DFT results

DFT-r2SCAN gives Cu2Ga2SeS3 (C2) a refractive indices for light polarised (at θ = 71° from z and φ = 180° from x) of 2.790, a refractive indices for light polarised (along b) of 2.805 and a refractive indices for light polarised (at θ = 19° from z and φ = 0° from x) of 2.817. r2SCAN and r2SCAN+rVV10 gives Ba5In4Te4S7 (Imm2) a refractive indices for light polarised (along a) of 2.547, a refractive indices for light polarised (along b) of 2.384 and a refractive indices for light polarised (along c) of 2.342. r2SCAN and r2SCAN+rVV10 predicts that BiTeI (P3m1) has a refractive indices for light polarised (across c) of 3.471 and a refractive indices for light polarised (along c) of 2.709. DFT-r2SCAN gives AlTaO4 (Pnc2) a refractive indices for light polarised (along a) of 2.055, a refractive indices for light polarised (along b) of 2.136 and a refractive indices for light polarised (along c) of 2.045. r2SCAN and r2SCAN+rVV10 gives Ba4SbAsO (I4mm) a refractive indices for light polarised (across c) of 2.794 and a refractive indices for light polarised (along c) of 2.744. r2SCAN and r2SCAN+rVV10 predicts that chalcopyrite MgSnSb2 has a refractive indices for light polarised (across c) of 3.408 and a refractive indices for light polarised (along c) of 3.525. DFT-r2SCAN predicts that NH4In(HPO3)2 (P6_3mc) has a refractive indices for light polarised (across c) of 1.626 and a refractive indices for light polarised (along c) of 1.558. DFT-r2SCAN predicts that the lanthanum molybdenum nitride LaMoN3 (R3c) has a refractive indices for light polarised (across c) of 3.622 and a refractive indices for light polarised (along c) of 3.022. DFT-r2SCAN predicts that tetragonal ZnP2 has a refractive indices for light polarised (across c) of 3.043 and a refractive indices for light polarised (along c) of 2.927. In the lab, it shows a refractive index of 3.28 (single crystal, at 632.8 nm, in the basal plane, 293 K) and a refractive index of 3.115 (single crystal, at 632.8 nm, along c, 293 K). DFT-r2SCAN predicts that the zinc tungsten molybdenum nitride Zn2WMoN4 (P-6m2) has a refractive indices for light polarised (across c) of 3.817 and a refractive indices for light polarised (along c) of 3.007. DFT-r2SCAN gives GeSi3 (P-4m2) a refractive indices for light polarised (across c) of 3.511 and a refractive indices for light polarised (along c) of 3.511. DFT-r2SCAN predicts that hexagonal BaBr2 (P-62m) has a refractive indices for light polarised (across c) of 1.882 and a refractive indices for light polarised (along c) of 1.857. Experiment gives BaBr2 (Pnma) a refractive index of 1.75 (single value). DFT-r2SCAN gives the strontium gold fluoride SrAu2F8 (I422) a refractive indices for light polarised (across c) of 1.536 and a refractive indices for light polarised (along c) of 1.584. r2SCAN and r2SCAN+rVV10 gives RhSeF (P3m1) a refractive indices for light polarised (across c) of 3.423 and a refractive indices for light polarised (along c) of 2.158. r2SCAN and r2SCAN+rVV10 predicts that BiCu2AlSe4 (I-42m) has a refractive indices for light polarised (across c) of 3.212 and a refractive indices for light polarised (along c) of 2.924. DFT-r2SCAN gives the calcium tin oxide Ca3Sn2O7 (Cmc2_1) a refractive indices for light polarised (along a) of 1.922, a refractive indices for light polarised (along b) of 1.939 and a refractive indices for light polarised (along c) of 1.938. DFT-r2SCAN predicts that YBO2Te (Cmc21) has a refractive indices for light polarised (along a) of 2.417, a refractive indices for light polarised (along b) of 1.884 and a refractive indices for light polarised (along c) of 2.112. DFT-r2SCAN gives wurtzite-stannite Cu2CdSiSe4 a refractive indices for light polarised (along a) of 2.817, a refractive indices for light polarised (along b) of 2.852 and a refractive indices for light polarised (along c) of 2.893. DFT-r2SCAN gives Ga5As3S3 (Pmm2) a refractive indices for light polarised (along a) of 2.868, a refractive indices for light polarised (along b) of 2.753 and a refractive indices for light polarised (along c) of 2.812. DFT-r2SCAN gives BaBe(PO4)F (Cc) a refractive indices for light polarised (at θ = 2° from z and φ = 180° from x) of 1.644, a refractive indices for light polarised (along b) of 1.645 and a refractive indices for light polarised (at θ = 88° from z and φ = 0° from x) of 1.647. Measurements on BaBe(PO4)F (babefphite, I41/amd) find a refractive index of 1.629 (at 589 nm, in the basal plane). r2SCAN and r2SCAN+rVV10 gives beta-KBiP2Se6 a refractive indices for light polarised (at θ = 10° from z and φ = 180° from x) of 2.597, a refractive indices for light polarised (at θ = 80° from z and φ = 0° from x) of 2.719 and a refractive indices for light polarised (along b) of 2.849. r2SCAN and r2SCAN+rVV10 predicts that Ba6AsP3 (R3) has a refractive indices for light polarised (across c) of 2.522 and a refractive indices for light polarised (along c) of 2.690. DFT-r2SCAN gives the lutetium aluminum oxide Lu3AlO6 (Cmc2_1) a refractive indices for light polarised (along a) of 1.949, a refractive indices for light polarised (along b) of 1.931 and a refractive indices for light polarised (along c) of 1.950. DFT-r2SCAN predicts that AgIn5Te8 (P-42m) has a refractive indices for light polarised (across c) of 3.053 and a refractive indices for light polarised (along c) of 3.066.